Computed values

According to DFT (PBE), Al2PSb [Ima2] has a density ρ of 3.400 g/cc, an average nearest-neighbor distance ⟨d$_{NN}$⟩ of 2.475 Å, an a-axis lattice constant of 8.290 Å, a b of 8.308 Å and a c lattice constant of 11.72 Å.

At the HSE06@PBE level, t-hafnium oxide (+1.5% (001) biaxial strain) shows a calculated min. direct gap of 6.374 eV. When unstrained HfO2 (phase not stated) is measured, the smallest direct gap is 5.9 eV.

According to DFT (PBEsol), Pd3Zn3SnGe [Pm] (+3.6% biaxial strain in the (001) plane) has a mean atomic volume of 15.7 Å^3/atom.

According to PET-OMat-S (machine-learned potential), cubic perovskite SrNbO3 [Pm-3m] (-1% uniaxial strain along [001]) has a strain energy of 1.209 meV atom⁻¹ and an applied uniaxial stress (σ > 0 for tension) of -2.878 GPa.

According to PET-OMAD-S (machine-learned potential), orthorhombic nickel germanide [Pnma] (+0.8% (001) biaxial strain) has a mean atomic volume of 13.2 Å^3/atom. In the lab, unstrained NiGe (Pnma) shows a volume of 13.40 Å³/atom (diffraction).

According to DFT (PBE), zinc telluride (+3% (001) biaxial strain) has a strain energy of 9.589 meV atom⁻¹ and a mean in-plane stress σ$_{∥}$ (positive = tensile) of 1.669 GPa.

At the MS2 level, YScGa$_{4}$N$_{6}$ [Cm] (under biaxial strain of +1.6% in the (100) plane, other dimensions fixed) shows a calculated min. direct gap of 2.682 eV.

According to GW (G₀W₀@PBE), MgZnPI [P3m1] has a calculated E$_{gap}$ of 1.95 eV.

According to DFT (PBE), LiAgF$_{2}$ [P4/mmm] has a mean atomic volume of 13.8 Å^3/atom.

According to PET-OMAD-S (machine-learned potential), Zr$_{3}$Si$_{3}$N$_{8}$ [P31c] has a formation enthalpy of -1.25 eV/atom.

According to DFT (PBE), zinc silicon nitride [P3m1] (remark: doubtful) has an ε(0) of 10.9.

According to DFT (PBEsol), a 2D form of CdSn$_{3}$O$_{4}$ (remark: doubtful) has an electron affinity χ of 2.76 eV.